When YSeCl (Pmmn) is calculated with r²SCAN+D3(BJ), the volume is 28 Å³ per atom. When hexachlorobenzene (C6Cl6) is calculated with r²SCAN+rVV10, the volume is 18 Å³ per atom. When PbW3Ta2 (Cmmm) is calculated with BEEF-vdW, the volume is 18 Å³ per atom. We ran LDA on C3H6N8 (P-1) (at 0.5 GPa) and found that its volume is 7 Å³ per atom. Experiment gives C3H6N8 (P-1) at ambient pressure a volume of 8.57 Å³/atom (150 K, diffraction).